Calculated properties

HSE12s run on cubic scandium phosphide (ScP) [Fm3̄m], on the lattice of GaP finished: DOS within ~0.2 eV of EF = 0.088 states/eV per atom
HSEsol+SOC run on cubic ScPtAgAl [F4̄3m] finished: DOS within ~0.2 eV of EF = 0.363 states/eV per atom, average vF = 6.817 10⁵ m/s
r2SCAN meta-GGA run on Cu2Bi2HfO4SeS [Cmcm] finished: heat of formation = -1.56 eV/atom
DFT-LDA run on orthorhombic TaAg [Cmme] finished: volume = 16.6 Å³/atom
r2SCAN meta-GGA run on tetragonal AgAuCdSiS₄ [I4̄] finished: average electron effective mass = 0.18 m_e
r2SCAN+rVV10 run on triclinic As₄SO₇ [P1̄], at 3 GPa finished: computed Eg = 2.98 eV
BEEF-vdW run on TaTi [P4/nmm], +3% biaxial strain in the (100) plane finished: volume = 18.1 Å³/atom
GLLB-SC run on trigonal NaFeAlH₆ [P312], -0.75% biaxial strain in the (0001) plane (remark: doubtful) finished: hole conductivity effective mass (directional harmonic mean) = 6.900 m_e
DFT (PBEsol) run on rhombohedral Hf₂Zr₂N₃ [R3m] finished: heat of formation = -1.69 eV/atom
r2SCAN meta-GGA run on orthorhombic Li₂NbO₃ [Immm] finished: DOS within ~0.2 eV of EF = 0.217 states/eV per atom
PBEsol+DMFT run on MnNi2Ga3 [P4/mmm], on the lattice of MnNi2Al3 finished: largest persistent d-electron local moment in the paramagnet = 2.773 μ_B, largest instantaneous d-electron local moment = 3.133 μ_B
r2SCAN+D3(BJ) run on rhombohedral GeBr₃ [R3̄], on the lattice of GeI3 finished: average electron effective mass = 1.47 m_e
DFT (PBEsol) run on monoclinic FeCo₃Au₃ [Cm], +1.5% uniaxial strain along [100] finished: volume = 13.6 Å³/atom
r2SCAN meta-GGA run on rhombohedral NiCdF₆ [R3̄], -1% uniaxial strain along [0001] (remark: doubtful) finished: hole conductivity effective mass (directional harmonic mean) = 4.288 m_e
B1WC run on tetragonal Cs₅AuO₂S [P4/mmm] finished: computed Eg = 2.53 eV
HSE06 hybrid DFT run on rhombohedral Y₃GaO₆ [R3] finished: average electron effective mass = 0.44 m_e
HSE06 hybrid DFT run on MgAl2Te4 [I422], at 4 GPa finished: computed Eg = 0.28 eV
r2SCAN meta-GGA run on Nb5Ir7 [Pmm2], -2.4% uniaxial strain along [010] finished: DOS within ~0.4 eV of EF = 0.772 states/eV per atom, strain energy = 10.63 meV per atom, uniaxial normal stress (compression negative) = -9.363 GPa
r2SCAN meta-GGA run on cubic MgAuSb [F4̄3m], +2% biaxial strain in the (001) plane, other dimensions held (remark: without LO-TO splitting) finished: highest phonon wavenumber at q = 0 (without LO–TO splitting) = 181 cm^-1
r2SCAN+D3(BJ) run on triclinic C₉H₉ClN₂O₂ [P1̄], +2.4% biaxial strain in the (001) plane finished: hole conductivity effective mass (directional harmonic mean) = 2.717 m_e, strain energy = 0.542 meV per atom, direction-averaged in-plane stress σip (positive for tension) = 0.374 GPa
HSE06 hybrid DFT run on trigonal Pb₃Zn₅S₆Te₂ [P3m1] (remark: doubtful: the gap is so narrow that the bands may be crossed or inverted) finished: computed direct band gap = 0.737 eV
r2SCAN meta-GGA run on trigonal ordered Al₀.₅Ga₀.₅N [P3m1] finished: mass per unit volume = 4.744 g/cm3, ⟨dNN⟩ = 1.909 Å, lattice parameter a = 3.146 Å, lattice constant c = 10.19 Å, Al-site bond length averaged over the 4 nearest neighbours = 1.903 Å
r2SCAN meta-GGA run on tetragonal NbW₇ [P4/mmm], +1.2% uniaxial strain along [110] finished: volume = 16.2 Å³/atom
OFR2 run on tetragonal Sc₅Ag₄Sn [P4/mmm] finished: volume = 20.0 Å³/atom
r2SCAN meta-GGA run on Mn3CP [Cmcm] finished: heat of formation = -0.33 eV/atom
DFT (PBEsol) run on orthorhombic Sc₈AsP₅S₂ [Immm] finished: heat of formation = -1.70 eV/atom
MS-PBEl run on hexagonal AuCoO₂ [P6₃/mmc], -0.75% uniaxial strain along [0001] finished: volume = 11.0 Å³/atom
HSE06 hybrid DFT run on orthorhombic Sc₂AlSi₂ [Immm] finished: bulk modulus = 108 GPa
HSE06 hybrid DFT run on tetragonal V₇Mo [P4/mmm], on the lattice of Nb7Mo finished: DOS within ~0.2 eV of EF = 1.525 states/eV per atom
DD-r2SCANH run on trigonal RbAgPtF₆ [P312] finished: computed Eg = 6.67 eV
r2SCAN meta-GGA run on LiNbO3-type zinc metagermanate finished: median energy of optical excitations = 10.30 eV
rev-vdW-DF2 run on Ga2SeS [R3m], -1% biaxial strain in the (0001) plane (remark: without LO-TO splitting) finished: highest phonon wavenumber at q = 0 (without LO–TO splitting) = 332 cm^-1 [experiment: unstrained GaSe0.5S0.5 (alloy, layered hexagonal, P63/mmc): highest zone-centre phonon 340 cm⁻¹ (Raman spectroscopy)]